Simulation summary

r2SCAN-L gives CaNiO2 [P4/mmm, tetragonal] (8 GPa) (remark: doubtful) a mean Fermi velocity ⟨vF⟩ of 2.218 10⁵ m/s, a spin polarization around the Fermi energy of -44.47 % and a largest on-site spin moment of 0.157 μ_B. rev-vdW-DF2 gives delta-WN [P-6m2] a mean atomic volume of 10.3 Å³ per atom. In the lab, it shows a volume of 10.23 Å³/atom (diffraction). GGA-PBEsol predicts that Sr2BiI [P4/mmm] has a density of 5.601 g cm⁻³, a ⟨dNN⟩ of 3.304 Å, an a of 4.788 Å, a cell length c of 6.609 Å and an avg. NN distance at the Sr site (6 neighbors) of 3.359 Å. PET-OMAD-S (machine-learned potential) predicts that Ta2Nb4As3P3 [Cm] has a G_Hill of 89.88 GPa, a Young's modulus (Voigt–Reuss–Hill average) of 230.1 GPa, a ν_VRH of 0.280, a longitudinal wave speed cL in a polycrystal of 5.750 km s⁻¹, a S-wave velocity of the polycrystalline material of 3.178 km s⁻¹ and a Debye temperature ΘD from the average sound velocity of 415.4 K. r²SCAN gives SrIrNiBiSb [P4/nmm] a density of states within about 0.2 eV of the Fermi energy of 0.686 states/eV per atom. r²SCAN gives Na2HgSnS2Te2 [Fmm2, orthorhombic] ([001] axis strained uniaxially by +1%) a mean atomic volume of 32.5 Å³ per atom. MACE-MPA-0 (machine-learned potential) gives CoPtNi2Si4 [I4mm, tetragonal] (under biaxial strain of -1.2% in the (001) plane) a strain energy per atom of 2.513 meV atom⁻¹ and an average in-plane stress (σxx + σyy)/2 (tensile > 0) of -2.776 GPa. rev-vdW-DF2 gives COSe [R3m, rhombohedral] (2 GPa) a mean atomic volume of 19.3 Å³ per atom. r2SCAN+rVV10 gives HfTiMo2O10 [P-1, triclinic] ([001] axis strained uniaxially by +2.4%) a calculated band gap Eg of 2.62 eV. r²SCAN predicts that CdPbAs2 [Ama2] has a ΔEf of -0.05 eV atom⁻¹. MACE-MPA-0 (machine-learned potential) predicts that PtV2Ge4 [R-3m, rhombohedral] has a ΔEf of -0.15 eV atom⁻¹. EAM (force field) predicts that face-centered cubic gold (under biaxial strain of +0.75% in the (111) plane) has a strain energy per atom of 1.139 meV atom⁻¹ and an average in-plane stress (σxx + σyy)/2 (tensile > 0) of 1.410 GPa. rMS-RPBEl gives Si2Ge [P63/mmc, hexagonal] (same cell size and shape as Ni2Ge) a density of states within about 0.2 eV of the Fermi energy of 0.387 states/eV per atom. mBJ gives Sr2SbI [R-3m, rhombohedral] a CBM effective mass of 0.48 mₑ. r2SCAN+D3(BJ) gives C4H6O2 [Fdd2, orthorhombic] (remark: doubtful) a hole effective mass mh* harmonically averaged over directions of 4.709 mₑ. GGA-PBEsol predicts that Ni5Cu [P-6m2] has a mean atomic volume of 10.5 Å³ per atom. rev-vdW-DF2 gives VPt3Se6Te2 [P3m1] (-1% uniaxial strain along [11-20]) (remark: doubtful: the cells may differ in a second way, such as a distortion that only some of them made, so their differences needn't come from the stated change) a density of states within about 0.4 eV of the Fermi energy of 0.476 states/eV per atom. GGA-PBEsol predicts that V4C2AsSe [P-6m2, hexagonal] has a ΔEf of -0.64 eV atom⁻¹. r²SCAN predicts that PbNb6Se16 [Amm2] has a density of 5.531 g cm⁻³, a ⟨dNN⟩ of 2.507 Å, an a of 4.948 Å, a lattice constant b of 13.40 Å, a cell length c of 18.37 Å and a mean radius of the first coordination shell around the selenium site of 2.587 Å. OFR2 predicts that BaIrIn2 [Cmcm, orthorhombic] (1 GPa) has a density of states within about 0.2 eV of the Fermi energy of 0.492 states/eV per atom. GGA-PBEsol gives Co2SbO6 [P-31m, trigonal] a ΔEf of -1.22 eV atom⁻¹. PET-OMat-S (machine-learned potential) predicts that Ag5Ni4 [I4/mmm, tetragonal] has a B0 of 113 GPa. SOGGA11 predicts that chalcopyrite silver thiogallate [I-42d, tetragonal] ([100] axis strained uniaxially by +3%) has a strain energy per atom of -9.704 meV atom⁻¹ and a uniaxial normal stress (compression negative) of 0.841 GPa. GGA-PBEsol gives LaAlPAs [Cm, monoclinic] a median energy of optical transitions of 2.798 eV. GGA-PBEsol gives Hf3ZrO2Te2 [P3m1, trigonal] (same cell size and shape as Hf3ZrC2Te2) a single-crystal elastic constant C33 of 242.6 GPa, a single-crystal elastic constant C44 of 48.69 GPa, a ν_VRH of 0.329, a longitudinal wave speed cL in a polycrystal of 4.211 km s⁻¹, a S-wave velocity of the polycrystalline material of 2.127 km s⁻¹ and a Debye temperature ΘD from the average sound velocity of 274.9 K. HSE gives Li3NbS2Se2 [Cc] (Cc order with 53% unlike pairs) a density of 2.372 g cm⁻³, a ⟨dNN⟩ of 2.383 Å, an a of 14.87 Å, a lattice constant b of 8.727 Å, a cell length c of 8.734 Å and an angle between the a and c axes of the conventional cell of 123.9 °. GGA-PBEsol predicts that Mg2AgAlTe4 [I-42m, tetragonal] has a single-crystal elastic constant C33 of 53.57 GPa, a single-crystal elastic constant C44 of 18.02 GPa, a ν_VRH of 0.354, a longitudinal wave speed cL in a polycrystal of 3.646 km s⁻¹, a S-wave velocity of the polycrystalline material of 1.735 km s⁻¹ and a Debye temperature ΘD from the average sound velocity of 183.9 K. r2SCAN+rVV10 gives carbonyl sulfide [R3m, rhombohedral] (under biaxial strain of +2% in the (10-10) plane) (remark: doubtful) a hole effective mass mh* harmonically averaged over directions of 3.421 mₑ. GGA-PBEsol gives Ni4Pt4Cu [I4/mmm, tetragonal] a mean atomic volume of 12.8 Å³ per atom. mTASK gives BSe [Fmm2] an optical absorption threshold at 10 per micron of 4.547 eV, a reflectance at 589 nm of 18.16 %, a refractive index at 589 nm of 2.485, a k at 589 nm of 0.000, a refractive index at 193 nm of 3.903 and a k at 193 nm of 1.216. TM predicts that AuAgPdSn [Ama2, orthorhombic] (remark: doubtful: it includes the strain energy of another functional's geometry) has a ΔEf of -0.26 eV atom⁻¹. GGA-PBEsol gives Er3Co2Zn [P4/mmm] a mean atomic volume of 18.5 Å³ per atom.